First-principles data

Al₃BN₄ (space group R3m, no. 160) by HSE => calculated min. direct gap 5.125 eV, mh* (harmonic average over directions) 0.692 mₑ
CaLa₂RhO₆ (space group R-3, no. 148) by GGA-PBEsol => electronic DOS in a window of about ±0.2 eV centered on the Fermi energy 0.534 states/eV per atom, spin polarisation in the vicinity of the Fermi level -84.45 %, GH 44.24 GPa, VRH Young's modulus 118.5 GPa, C11 217.7 GPa, C12 102.8 GPa
Sn3HfS3Se5 (space group P3m1), +2% biaxial strain in the (0001) plane by r2SCANh => calculated min. direct gap 1.933 eV, median photon energy of the optical transitions 5.397 eV
WSSe (space group P-6m2), +1% biaxial strain in the (0001) plane by rev-vdW-DF2 => calculated min. direct gap 0.804 eV; vs measured: WSSe (alloy, P63/mmc): optical gap 1.77 eV (1 layer, micro-photoluminescence peak)
Au₃Ag (space group Pmm2, no. 25) by WC => formation enthalpy 0.0 eV per atom
Hf₄Fe₃Pt (space group Pmmm, no. 47) by SevenNet-l3i5 (machine-learned potential) => incompressibility 169 GPa
Cs₂LiVI₆ (space group P-3m1, no. 164), +1% [0001] uniaxial strain by r²SCAN => mean ε_trans -0.077 %
Sc3CoPt2 (space group P4/mmm), at 12 GPa by GGA-PBEsol => volume change -6.985 %
CH₇N₇O₄ (space group Pc, no. 7) by rVV10 => mean atomic volume 9 A^3/atom; vs measured: volume 9.59 Å³/atom (293 K, diffraction)
LaYLu₂O₆ (space group P4/mmm, no. 123) by r²SCAN => formation enthalpy -3.3 eV per atom
ZrTa₂VS₈ (space group P2/m, no. 10) by r2SCAN+rVV10 (remark: doubtful: it includes the strain energy of another functional's geometry) => formation enthalpy -1.4 eV per atom
UBi (space group Pm-3m, no. 221) by rVV10 => Debye temperature derived from elastic moduli 148.1 K
MgSc3N (space group Cmmm) by MACE-MPA-0 (machine-learned potential) => incompressibility 81 GPa
SrAg₂GeS₄ (space group Pmn2₁, no. 31), (100) biaxial strain, ε = +3% by WC => CBM effective mass 0.21 mₑ
SrMg₂P₂O₈ (space group R-3, no. 148) by mBEEF => calculated band-gap energy 6.6 eV
Ni₂CuTi₅ (space group Imm2, no. 44) by GGA-PBEsol => incompressibility 145 GPa
BaSr₂CaS₄ (space group Cmmm, no. 65) by PBE0 => calculated min. direct gap 3.991 eV
NiCu₂Al₄ (space group Cmmm, no. 65) by LDA => electronic DOS in a window of about ±0.2 eV centered on the Fermi energy 0.189 states/eV per atom
Si4CSn3 (space group R3m), at 1 GPa by r²SCAN => volume change -1.375 %
InAl3As2P2 (space group Pm), on the lattice of GaAl3As2P2 by r²SCAN (remark: doubtful) => CBM effective mass 0.32 mₑ
MgZnCo4S8 (space group F-43m), -3% biaxial strain in the (111) plane by GW (G₀W₀@r2SCAN) => calculated band-gap energy 1.3 eV
V₅CrRu₄ (space group P4/mmm, no. 123) by HSE => electronic DOS in a window of about ±0.2 eV centered on the Fermi energy 0.794 states/eV per atom
cubic antiperovskite Ca₃SnO, biaxially strained by +1.5% in the (110) plane, cell otherwise fixed by SevenNet-l3i5 (machine-learned potential) => E(ε) − E(0) 4.229 meV per atom, mean in-plane stress σ∥ (positive = tensile) 1.917 GPa
Ba₄Ni (space group Pm-3m, no. 221) by MACE-MPA-0 (machine-learned potential) => incompressibility 14 GPa
B2 CoSi, +1% [111] uniaxial strain by OFR2 => magnetization M 0.4 μB per atom
BaTiO3 (space group Amm2), +3.6% shear strain between [001] and [010] by WC => CBM effective mass 0.75 mₑ; vs measured: unstrained BaTiO3 (P4mm): electron mass 6.5 m_e
CS₂ (space group P4₂/mnm, no. 136), pressure: 0.5 GPa by HSE06+D3 => mean atomic volume 28 A^3/atom
RuF₂I₂ (space group Cmmm, no. 65) by rVV10 (remark: not the ground state) => magnetization M 0.2 μB per atom
Ti₄RuPt (space group P4/mmm, no. 123) by MACE-MPA-0 (machine-learned potential) => C44 75.01 GPa, ν_VRH 0.330, vL (polycrystal) 5.621 km/s, polycrystalline shear wave velocity 2.832 km/s, Debye temperature derived from elastic moduli 378.3 K
S (space group Cmcm, no. 63), pressure: 1.5 GPa by HSE06+D3 => calculated min. direct gap 1.787 eV
Zr₂WTi₂C₅ (space group R3m, no. 160), uniaxially strained by +2% along [0001], zero transverse strain by AM05 => electronic DOS in a window of about ±0.2 eV centered on the Fermi energy 0.246 states/eV per atom
Pb₃Sn₃Se₄Te₂ (space group C2/m, no. 12), applied [010]–[001] shear of +2.25% by SOGGA => E(ε) − E(0) 0.707 meV per atom, tangential stress 0.351 GPa